Simulation summary

r2SCAN predicts that Au3In4Sn2 (P-3m1) (+0.75% uniaxial strain along [0001]) has a length of lattice vector a of 4.641 Å, a c lattice constant of 11.70 Å, a ρ_calc of 9.792 g/cm3, a mean NN distance of 2.859 Å, a shortest center-to-vertex distance in the Sn coordination polyhedron of 2.879 Å and a longest Sn bond length in the first coordination shell of 2.887 Å. PBE+D3(BJ) gives P-gold(I) bromide a length of lattice vector a of 4.207 Å, a c lattice constant of 12.35 Å, a ρ_calc of 8.415 g/cm3, a mean NN distance of 2.485 Å, a shortest center-to-vertex distance in the Br coordination polyhedron of 2.485 Å and a longest Br bond length in the first coordination shell of 2.485 Å. Experimentally, it has a = 4.296, c = 12.146 Å (diffraction). Experimentally, AuBr (tetragonal) has a density of 8.2 g/cm³ (298 K). PBE predicts that TmMo2Ni10 (Immm) has a length of lattice vector a of 4.652 Å, a cell parameter along the b axis of 8.337 Å and a c lattice constant of 8.442 Å. r2SCAN gives TaSbO5 (I4mm) (at 8 GPa) a length of lattice vector a of 5.259 Å, a c lattice constant of 8.794 Å, a ρ_calc of 5.226 g/cm3, a mean NN distance of 1.864 Å, a shortest center-to-vertex distance in the Sb coordination polyhedron of 1.878 Å and a longest Sb bond length in the first coordination shell of 1.884 Å. LDA gives Zn6S5Se (P3m1) a length of lattice vector a of 3.772 Å, a c lattice constant of 18.53 Å, a ρ_calc of 4.593 g/cm3 and a mean NN distance of 2.300 Å. LDA predicts that ordered MgGe0.5Si0.5N2 (Pc) (+1.5% uniaxial strain along [100]) has a length of lattice vector a of 5.125 Å, a cell parameter along the b axis of 5.343 Å, a c lattice constant of 8.235 Å, a ρ_calc of 3.856 g/cm3, a mean NN distance of 1.836 Å and a shortest center-to-vertex distance in the N coordination polyhedron of 1.740 Å. PBE gives W2MoO9 (Cmmm) a length of lattice vector a of 7.444 Å, a cell parameter along the b axis of 12.87 Å, a c lattice constant of 3.823 Å, a ρ_calc of 5.508 g/cm3 and a mean NN distance of 1.912 Å. PBE predicts that AlB3N4 (R3m) (at 4.5 GPa) has a length of lattice vector a of 2.697 Å, a c lattice constant of 26.62 Å, a ρ_calc of 3.429 g/cm3, a mean NN distance of 1.577 Å, a shortest center-to-vertex distance in the B coordination polyhedron of 1.523 Å and a longest B bond length in the first coordination shell of 1.645 Å. PBEsol predicts that ordered Na0.5Li0.5NbO3 (R3) has a length of lattice vector a of 5.335 Å, a c lattice constant of 13.80 Å, a ρ_calc of 4.565 g/cm3, a mean NN distance of 1.957 Å, a shortest center-to-vertex distance in the Nb coordination polyhedron of 1.884 Å and a longest Nb bond length in the first coordination shell of 2.109 Å. r2SCAN+D3(BJ) predicts that ordered MoS0.5SeTe0.5 (P21/m) (-1.2% biaxial strain in the (001) plane) has a length of lattice vector a of 5.669 Å, a cell parameter along the b axis of 3.286 Å, a c lattice constant of 13.67 Å, a ρ_calc of 6.654 g/cm3, a mean NN distance of 2.485 Å and a shortest center-to-vertex distance in the Te coordination polyhedron of 2.707 Å. PBEsol predicts that NiZnGa4 (C2/m) (-2.25% biaxial strain in the (001) plane) has a length of lattice vector a of 6.928 Å, a cell parameter along the b axis of 3.980 Å, a c lattice constant of 7.300 Å, a ρ_calc of 7.026 g/cm3, a mean NN distance of 2.427 Å and a shortest center-to-vertex distance in the Zn coordination polyhedron of 2.535 Å. r2SCAN gives NbMoRu6 (P4/mmm) (+1% biaxial strain in the (001) plane) a length of lattice vector a of 3.892 Å, a c lattice constant of 7.631 Å, a ρ_calc of 11.43 g/cm3, a mean NN distance of 2.707 Å, a shortest center-to-vertex distance in the Ru coordination polyhedron of 2.692 Å and a longest Ru bond length in the first coordination shell of 2.758 Å.